Computed values

r2SCAN+rVV10 gives ordered HgSiSb1.5P0.5 (No. 5) a shear modulus of 28 GPa and a Young's modulus of 72 GPa.

DFT-HSE06 predicts that DyAgTe2 (No. 113) (remark: 4f levels left out) has a computed least direct gap of 1.46 eV and a computed band gap with spin-orbit coupling of 1.35 eV.

DFT-r2SCAN predicts that lead sesquioxide (No. 14) has a volume of 15.6 Å³ per atom. As measured, it has a volume of 15.28 Å³/atom (diffraction).

DFT-r2SCAN gives Fe2Co3Ga (No. 164) a largest atomic moment of 3.04 μB, a magnetisation of 1.70 T, a size of the spin polarisation at Fermi level of 68 % and a lead of parallel spins over the best other order of 108 meV per magnetic atom.

DFT-r2SCAN predicts that the (105) surface of YRh2Si2 (No. 139) has a surface energy of 1.80 J/m².

DFT-r2SCAN predicts that the (40-1) surface of CuZnZrTe3 (No. 12) has a surface energy of 0.26 J/m².

r2SCAN+U gives the (120) surface of orthorhombic lanthanum ferrite a surface energy of 1.32 J/m².

r2SCAN+U gives the (211) surface of MgMo2O4 (No. 227) (remark: may be polar) a surface energy of 1.87 J/m².

DFT-r2SCAN gives nitrogen in an interstitial position in Fe2Co3 (No. 139) a binding energy of one added N atom of -1.54 eV, a volume that one added N atom takes up of 8.1 Å³ and a change of the cell's net moment with one N atom added of -0.30 μB.

DFT-r2SCAN predicts that LaCu (No. 63) (NM calculation) has a volume of 24.8 Å³ per atom.

r2SCAN, against HSE06's band edges predicts that copper in an interstitial position in y-yttrium disilicate has a defect's donor level, below the conduction-band bottom of 1.77 eV, a defect's acceptor level, above the valence-band top of 5.30 eV and a defect's deepest level, from the nearer band edge of 1.77 eV.

DFT-PBEsol gives Ti2GaC MAX phase a shear modulus of 118 GPa and a Young's modulus of 281 GPa.

r2SCAN+rVV10 predicts that RaSr3Ti4O12 (I4mm) has a net moment of 0.00 μB per atom.

DFT-r2SCAN predicts that Hf4ZrMnSb2 (I4/mcm) has a shear modulus of 61 GPa and a Young's modulus of 157 GPa.

DFT-r2SCAN predicts that Pd3Al2 (No. 62) has a net moment of 0.00 μB per atom.

DD-RSH-CAM predicts that ScAlCO (No. 186) has a computed band gap of 2.48 eV.

DFT-r2SCAN predicts that the (110) surface of Li2PtGa (No. 216) has a surface energy of 1.00 J/m².

DFT-r2SCAN gives Ni3GaSn2 (No. 191) an energy of formation of -0.23 eV per atom.

DFT-r2SCAN gives the (10-11) surface of Ba7Sn(BO3)6 (No. 148) a surface energy of 0.79 J/m².

DFT-r2SCAN predicts that the (210) surface of HfRhGe (Pnma) has a surface energy of 1.79 J/m².

DFT-HSE06 gives AgCd2AlS4 (No. 31) a computed band gap of 2.63 eV.

DFT-r2SCAN predicts that Y4In2O9 (No. 14) has a shear modulus of 50 GPa and a Young's modulus of 126 GPa.

r2SCAN+rVV10 predicts that the (013) surface of Y2ThN (No. 71) has a work function of 3.55 eV.

DFT-r2SCAN predicts that the (114) surface of RaCrO4 (No. 88) (NM calculation) has a surface energy of 0.44 J/m².

DFT-r2SCAN gives Ca3GaAs3 (Pnma) a net moment of 0.00 μB per atom.

DFT-r2SCAN predicts that Sr2Pd4In3 (No. 64) has a bulk modulus of 79 GPa.

DFT-r2SCAN predicts that Fr3As2Cl9 (No. 62) has a density of 4.24 g/cm³ and an energy above competing phases of 5 meV/atom.

DFT-r2SCAN predicts that ThZrC2 (R-3m) has a net moment of 0.00 μB per atom.

DFT-r2SCAN gives Ti3TaAl2C2 (No. 156) a surface energy of the lowest termination of the easiest face of 2.53 J/m².

DFT-r2SCAN gives Eu5Zr3S12 (No. 189) a share of the equilibrium shape on {0001} of 0.0 %.

DFT-HSE06 predicts that Ag3PSe4 (No. 31) has a computed least direct gap of 1.55 eV and a computed band gap with spin-orbit coupling of 1.41 eV.

DFT-r2SCAN gives the (103) surface of BaLaGaO4 (No. 19) (remark: with the NH3 split) an adsorption energy of NH3 on a metal or metalloid ion of -1.75 eV.